rev-vdW-DF2 run on MgPb3O4 (space group I4mm) finished: volume per atom = 19.5 Å^3/atom
GGA-PBE run on (100) AgCu2Sn surface (space group Pmn21), 8.9 Å thick film (remark: doubtful: it includes the strain energy of another functional's geometry) finished: surface formation energy = 0.80 J/m2
SevenNet-l3i5+D3(BJ) (machine-learned potential) run on NaTaO3 (space group R3c) (remark: doubtful) finished: volume per atom = 12.0 Å^3/atom [experiment: NaTaO3 (Pnma): volume 12.54 Å³/atom (diffraction)]
PBE+D3(BJ) run on (010) MgGeP2 surface (space group Pna21), 16.3 Å thick film (remark: doubtful: it includes the strain energy of another functional's geometry) finished: surface formation energy = 0.86 J/m2
GGA-PBEsol run on ZrReSi (space group P31m), Ti-for-Zr substitution, substitution level 1/9 finished: DOS within ~0.4 eV of EF = 0.271 states/eV per atom
r²SCAN run on ScInO3 (space group Pna21) (remark: doubtful) finished: hole effective mass mh* harmonically averaged over directions = 2.271 m₀
HSE06 run on (100) In3P2Sb surface (space group I-4m2), 4.3 Å thick film finished: theoretical electronic band gap = 1.77 eV
rVV10 run on GeBi2Sb2Te7 (space group P3m1), neutral antisite Sb on the Ge sublattice, calculated in a cell of 48 atoms finished: theoretical energy of the lowest unoccupied state relative to the highest occupied state = 0.000 eV
GGA-PBEsol run on TiSn3S7Se, neutral Sn vacancy (next to 5 S and 1 Se) in a sheet, 36-atom cell (remark: doubtful) finished: electron affinity χ = 5.52 eV
GGA-PBE run on ScBAs2 (space group Cm), Cd-for-Sc substitution (12-fold site), substitution level 1/9 finished: substitution energy = 2.79 eV
PET-OMat-S (machine-learned potential) run on PdNiSi2 (space group Pmmn) (remark: without LO-TO splitting) finished: highest optical phonon frequency at Γ = 398 1/cm
GGA-PBE run on ordered Zr0.25Ti0.75Si2 (space group Cm) finished: DOS within ~0.4 eV of EF = 0.280 states/eV per atom